Compound; Symmetry; Case; measured; Theory; Remark; Calculated min. direct gap [eV]
CsO3Cl; No. 31; under biaxial strain of +1.5% in the (100) plane; -; DFT-LDA; -; 4.590
FeTeSe; Pmn21; +2% biaxial strain in the (001) plane; -; GW (G0W0 from PBE); -; 0.759
ordered Hf0.5Ti0.5O2; No. 119; -; -; r2SCAN meta-GGA; -; 2.916
GeInSbSe4; -; atomically thin sheet; -; HSE06@PBE; -; 0.933
Al2ZrO5 (aluminum zirconium oxide); No. 63; [100]–[001] shear strain: +1.12%; -; DFT (PBEsol); -; 4.922
ZrSe2 (zirconium selenide); -; atomically thin sheet, -2.4% uniaxial strain along the shortest lattice vector; -; DFT (PBEsol); doubtful: the gap is so narrow that the bands may be crossed or inverted; 0.818
SnGeSiTe6; Cc; -; -; r2SCAN meta-GGA; -; 0.676
ZrSnGeSi3N8; R3m; +1.2% uniaxial strain along [0001]; -; PBE0@PBE; -; 2.773
marcasite FeS2; No. 58; (001) biaxial strain, ε∥ = +2%, ε⊥ = 0; -; HSE06 hybrid DFT; -; 2.669
MgCdZn2S4 (magnesium cadmium zinc sulfide); No. 156; (0001) biaxial strain, ε∥ = +1%, ε⊥ = 0; -; rVV10; -; 1.676
CO2; P6222; -; -; HSE06@PBE; -; 8.868
Pb2SiSe4; No. 14; uniaxial [001] strain of +3%; -; DFT-LDA; -; 1.605
BiAlO3 (bismuth aluminum oxide); No. 99; -; -; HSE06@PBE; -; 3.526
HfOS; No. 198; -; -; PBE0@PBE; -; 5.578
ordered Mg0.5Zn0.5O; No. 8; -; Mg0.5Zn0.5O (alloy, P63mc): band gap = 4.5 eV (film); GW (G0W0 from PBE); -; 3.730
SrPbZr2O6 (strontium lead zirconium oxide); No. 25; under an applied pressure of 7.5 GPa; -; DFT (PBE); -; 3.463
Ga2AsI; No. 156; -; -; rVV10; doubtful: the gap is so narrow that the bands may be crossed or inverted; 0.324
HfSnO4 (hafnium tin oxide); No. 59; -; -; B3LYP; -; 3.832
alpha-quartz GeO2; No. 152; -; band gap = 6.6 eV (hexagonal, quartz type); GW (G0W0 from PBE); -; 5.779
4H-SiC; P63mc; +4.5% biaxial strain in the (0001) plane, other dimensions held; unstrained SiC (3C, F-43m): smallest direct gap = 6.0 eV (298 K); HSE06@PBE; -; 4.132
GeTiO4; P-4m2; -; -; DFT (PBE); -; 2.136
MgZn5S6 (magnesium zinc sulfide); No. 8; uniaxial [001] strain of +1%; -; GLLB-SC; -; 3.725
GeHf3O8; No. 149; -; -; PBE0@PBE; -; 6.963
Hf2SnSiO8; No. 6; -; -; rSCAN; -; 3.452
ordered AlSe0.5S0.5; No. 187; in the Ga2SeS lattice; -; GW (G0W0 from PBE); -; 3.212
Zr3HfS2Se6; No. 6; -; -; HSE06@PBE; -; 1.000
BiInS3; -; sheet; -; HSE06@PBE; -; 2.611
Ge2ZrHfO6; No. 25; -; -; rev-vdW-DF2; -; 1.917
Mo2W2Se3Te5; No. 156; -; -; HSE06@PBE; doubtful: the step to a band edge, which was taken from another method's bands, may not hold here; 0.808
YScAlN3 (yttrium scandium aluminum nitride); No. 107; -; -; DFT (PBE); -; 0.515
ordered In0.5Ga0.5P; No. 156; -; In0.5Ga0.5P (alloy, F-43m): band gap = 1.9 eV (298 K, direct, disordered, lattice-matched to GaAs, spectroscopic ellipsometry); r2SCAN meta-GGA; -; 1.020
GaInPAs; No. 160; (0001) biaxial strain, ε∥ = +2%, ε⊥ = 0; -; HSE06@PBE; doubtful: a single step from semilocal orbitals may not be sound here; 0.160